Simulation summary

Within SevenNet-l3i5+D3(BJ) (machine-learned potential), HfPbLa2O6 [R-3, rhombohedral] (at 3 GPa) is found to have a volume of 16 Å³ per atom.
Within PBE, ZrHf [P-6m2, hexagonal] (at 1.5 GPa) is found to have a lowest optical phonon at the zone centre (negative if imaginary) of 84.12 cm⁻¹.
In3Se2S [Cm] (+2% biaxial strain in the (100) plane, other dimensions held) was studied in PBE+D3(BJ), where its mean electron effective mass equals 0.08 electron masses.
Within TPSS, rock-salt SiC [Fm-3m] (+3% biaxial strain in the (001) plane) is found to have a density of states within about 0.2 eV of the Fermi level of 0.135 states/eV per atom.
NbLiS3 [R-3c, rhombohedral] (at 16 GPa) was studied in PBE, where its volume equals 17 Å³ per atom.
caesium hexafluorobromate [R-3, rhombohedral] (-2.25% uniaxial deformation along [0001], cell otherwise fixed) was studied in GW (G0W0@PBEsol), where its calculated band gap equals 7.1 eV.
Within PET-MAD-S 1.6+D3(BJ) (machine-learned potential), Sn4S7Se [P3m1, trigonal] ((0001) in-plane biaxial strain of +2.4%) is found to have an energy relative to the unstrained cell of 12.81 meV/atom and a mean in-plane stress, positive in tension of 3.548 GPa.
Within LDA, TaBiBa2O6 [I4/m, tetragonal] (keeping the Sr2BiTaO6 lattice) is found to have a calculated band gap of 2.3 eV. When TaBiBa2O6 (R-3) is measured, the band gap is 3.2 eV (film, 40 nm, optical absorption).